| Compound | Symmetry | Case | Theory | Remark | Calculated Eg [eV] | experiment |
|---|---|---|---|---|---|---|
| trigonal CoSi35C36 | P3m1, #156 | - | r2SCAN | - | 0.00 | - |
| rhombohedral ScY3O6 | R-3, #148 | - | HSE06 | - | 6.26 | - |
| tetragonal Mg15AgS16 | I4/mmm, #139 | - | r2SCANh | - | 0.81 | - |
| rhombohedral TiSc4N5 | R-3m, #166 | - | r2SCAN+rVV10 | - | 0.00 | - |
| rhombohedral MoCa3O6 | R-3, #148 | start: r²SCAN | GW (G0W0 from r2SCAN) | - | 4.57 | - |
| tetragonal PbPt3P | P4/nmm, #129 | - | r2SCAN | - | 0.00 | - |
| cubic In2CaO4 | Fd-3m, #227 | - | r2SCANh | - | 3.45 | In2CaO4 (orthorhombic, Pnma): band gap = 3.88 eV (powder, diffuse reflectance) |
| triclinic Ru8Al7CoO32 | P-1, #2 | - | r2SCAN | - | 0.36 | - |
| Ca3Al3N5 | P-1 | - | r2SCAN | - | 3.18 | - |
| cubic Cr3Nb3C | Fd-3m, #227 | - | r2SCAN | - | 0.00 | - |
| calcite-type VBO3 | R-3c | - | r2SCAN+U | - | 1.13 | - |
| tetragonal Ba4KSb3O | I4/mcm, #140 | - | HSE06 | - | 1.64 | - |
| orthorhombic Zn2Cu3La2 | Cmcm, #63 | - | r2SCAN+rVV10 | - | 0.00 | - |
| rhombohedral BiSc2Se | R-3m, #166 | - | r2SCAN | - | 0.00 | - |
| trigonal Zn4CaO5 | P3m1, #156 | - | r2SCAN | - | 0.90 | - |
| Sc2Te3 | Fddd | - | HSE06 with spin-orbit coupling | - | 0.25 | - |
| monoclinic KSbO2 | C2/c, #15 | - | HSE06 with spin-orbit coupling | - | 2.90 | - |
| triclinic Ni16GeP5 | P-1, #2 | - | r2SCAN | - | 0.00 | - |
| ZrSeS2 | P21/m | - | HSE06 | - | 1.18 | - |
| cinnabar-type HgSe | P3221, #154 | - | HSE06 | - | 1.42 | HgSe (F-43m): band gap = 0.0 eV (zero-gap material) |
| triclinic SrGa2Se4O12 | P-1, #2 | - | HSE06 | - | 5.81 | - |
| cubic Cu3Er3Sb4 | I-43d, #220 | - | HSE06+D3 | 4f levels left out | 0.64 | - |
| tetragonal In2SeS2 | I41md, #109 | - | HSE06 | - | 2.70 | - |
| rock-salt SnTe | - | non-spin-polarized | HSEsol | - | 0.06 | SnTe (Fm-3m): band gap = 0.18 eV |